With r²SCAN+rVV10, we obtain for Y3BiO4Br4 in P4mm a volume per atom of 20 Å3/atom.
Calculations on the sodium strontium nickel nitride NaSr₂Ni₂N₃ in I4/mmm, no. 139 with HSE yield a calculated band gap of 0.4 eV.
Calculations on intermetallic Sm₂Rh₂Pb in P4/mbm, no. 127 with r²SCAN (remark: 4f levels left out) yield a calculated band gap of 0.0 eV.
With PBEsol, Reuss's bound at 300 K, we obtain for the uranium platinum gallium silicide UPt₂GaSi in P4/nmm, no. 129 a PBEsol Reuss bulk modulus K_R at room temperature of 159 GPa.
With r²SCAN, we obtain for C14 Os₂Hf a N(E_F) divided by the mean N(E) on the fuller side of 1.01 and a mean DOS on the fuller side of the Fermi level of 0.83 per eV per atom.
Calculations on VAgOF₅ in Imm2, no. 44 with r²SCAN+rVV10 yield a calculated smallest direct gap of 0.88 eV.
Calculations on LiBF₄ in Cmcm, no. 63 with the Bethe-Salpeter equation (on r²SCAN's bands) yield a BSE binding energy of the lowest singlet exciton of 2.241 eV, an energy offset ΔE of the lowest optically bright exciton from the lowest singlet state of 327 meV and a singlet–triplet energy gap ΔE_ST of 230.2 meV.
Calculations on the calcium titanium fluoride CaTiF₅ in C2/c, no. 15 with HSE yield a calculated band gap of 3.3 eV.
With r²SCAN+rVV10, we obtain for the sodium copper chloride Na₅Cu₂Cl₈ in Immm, no. 71 a maximum local magnetic moment of 0.50 Bohr magnetons, a magnetization of 0.04 T and a FM stabilisation energy against the most favourable competing order of 2 meV per magnetic atom.
With r²SCAN+rVV10, we obtain for As₈S₁₄ in P1̄, no. 2 a volume per atom of 24 Å3/atom.
With r²SCAN+rVV10, we obtain for the cesium cobalt bromide Cs₃CoBr₅ in I4/mcm, no. 140 an enthalpy of formation of -1.6 eV per atom.
Calculations on the lithium iron oxide LiFeO₂ in I4̄2d, no. 122 (transition: Néel) with r²SCAN linear response, mean field yield a mean-field T_N from linear-response exchange constants of 1496 K.
Calculations on ordered Mg₀.₅Zn₀.₅F₂ in I4₁/a, no. 88 with r²SCAN+rVV10 yield a ρ of 4.32 g cm⁻³, a ΔE vs. competing phases of 85 meV per atom and an E_coh of 4.33 eV per atom.
Calculations on intermetallic Mn₂Ga₃ in P4/m, no. 83 with r²SCAN yield a maximum local magnetic moment of 3.42 Bohr magnetons, a magnetization of 0.00 T, a spin polarization ratio at the Fermi energy (absolute value) of 0.0 % and a FM stabilisation energy against the most favourable competing order of -84 meV per magnetic atom.
With GGA-PBE, we obtain for the osmium zinc boride Os₇ZnB₂ in P3m1, no. 156 a volume per atom of 13 Å3/atom.
With r²SCAN, we obtain for intermetallic YCuPb in P6₃mc, no. 186 a bulk elastic modulus of 77 GPa.
With HSE, we obtain for the potassium molybdenum bromide KMo₂Br₇ in Fmm2, no. 42 a maximum local magnetic moment of 2.02 Bohr magnetons and a magnetization of 0.00 T.
With HSE, we obtain for YBO₃ in Cmcm, no. 63 a calculated smallest direct gap of 6.12 eV.
Calculations on Co5H in I4/m with the learned potential PET-OMATPES yield a relative energy ΔE of the lowest-energy competitor found (crystal = 0, energies and relaxed geometries from the same ML force field) of -24 meV per atom.
With GGA-PBE, we obtain for La3Al4B12 in I4/mmm a ρ of 4.40 g cm⁻³, a ΔE vs. competing phases of 45 meV per atom, an E_coh of 5.80 eV per atom and a total density of states (TDOS) at E_F of 0.24 per eV per atom.
Calculations on As in Cmmm with GGA-PBE yield a volume per atom of 22 Å3/atom. Experimentally, As (R-3m) has a volume of 21.53 Å³/atom (diffraction).
Calculations on the gadolinium aluminum tungsten oxide GdAlWO₆ in P312, no. 149 with r²SCAN+U yield a volume per atom of 12 Å3/atom.
With r²SCAN+rVV10, we obtain for the thallium copper selenide TlCuSe in Cmcm, no. 63 a volume per atom of 26 Å3/atom.
With r²SCAN+U, we obtain for the lithium vanadium oxide Li₃V₂O₅ in P2₁/m, no. 11 a ρ of 3.87 g cm⁻³.
With HSEsol, we obtain for Zr4I5Br3 in Pm a calculated smallest direct gap of 0.77 eV, a ρ of 5.69 g cm⁻³ and a ΔE vs. competing phases of 32 meV per atom.
With r²SCAN+D4, we obtain for La2AsI2 in P-3m1 an enthalpy of formation of -1.8 eV per atom.
With r²SCAN+U, we obtain for CoPO₄ in P3₁21, no. 152 an enthalpy of formation of -1.9 eV per atom.
With r²SCAN+rVV10, we obtain for Cs3SbBr6 in Fm-3m an enthalpy of formation of -1.5 eV per atom.
Calculations on the sodium iron beryllium arsenide Na₄Fe₂BeAs₄ in I4̄2m, no. 121 with r²SCAN+rVV10 yield an enthalpy of formation of -0.4 eV per atom.
With r²SCAN, we obtain for the lithium zinc germanide Li₆ZnGe₂ in P6̄m2, no. 187 (no spin) a ρ of 3.15 g cm⁻³, an E_coh of 2.43 eV per atom and a total density of states (TDOS) at E_F of 0.12 per eV per atom.
With GGA-PBE, we obtain for the sodium copper manganese sulfide Na₃CuMn₂S₄ in I4̄2m, no. 121 a volume per atom of 23 Å3/atom.
Calculations on the sodium nickel oxide NaNi₃O₆ in C2/m, no. 12 with r²SCAN yield a volume per atom of 11 Å3/atom.